DFT results

[r2SCAN] ErRh2PtB (P4/mmm): average volume per atom = 14.8 Å^3/atom
[PBEsol] GdGa3O6 (R3), [0001] axis strained uniaxially by -1.2%: average volume per atom = 10.7 Å^3/atom
[r2SCAN] ordered SnS0.25Se0.5Te0.25 (P2/m): average volume per atom = 27.9 Å^3/atom
[r2SCAN+D3(BJ)] WMo2S5Te (P3m1), +0.5% biaxial strain parallel to (0001): average volume per atom = 19.1 Å^3/atom
[r2SCAN+rVV10] Sr2SCl2 (P-3m1): average volume per atom = 28.1 Å^3/atom
[PET-OMAD-S (machine-learned potential)] Ge6SiC (P3m1), -1.5% biaxial strain in the (0001) plane: average volume per atom = 19.1 Å^3/atom
[HSE06] K2NiF4-type calcium orthosilicate: average volume per atom = 10.6 Å^3/atom [observed: Ca2SiO4 (P21/c): volume = 12.37 Å³/atom (diffraction)]
[MACE-MPA-0 (machine-learned potential)] CsGeSbI6 (P312), pressure: 1 GPa: average volume per atom = 46.6 Å^3/atom
[LDA] CaMgAl (P-62m): average volume per atom = 24.2 Å^3/atom
[HSE06] NaFeO3 (R-3): average volume per atom = 11.0 Å^3/atom
[HSE06] CaCuTeF (P4/nmm), -1.5% biaxial strain parallel to (001): average volume per atom = 18.9 Å^3/atom
[PET-MAD-S 1.6 (machine-learned potential)] ordered RaMg2Se2.5S0.5 (C2): average volume per atom = 26.9 Å^3/atom
[PBEsol] GaAlNAs (P2221): average volume per atom = 16.0 Å^3/atom
[r2SCAN+D3(BJ)] SiSSe (C2/m), -1.5% biaxial strain parallel to (001): average volume per atom = 25.5 Å^3/atom
[r2SCAN+D3(BJ)] As4S5 (tetraarsenic pentasulfide) (P2_1): average volume per atom = 25.9 Å^3/atom [observed: As4S5 (P21/m): volume = 25.17 Å³/atom (diffraction)]
[r2SCAN] NbMo (C2/m): average volume per atom = 16.7 Å^3/atom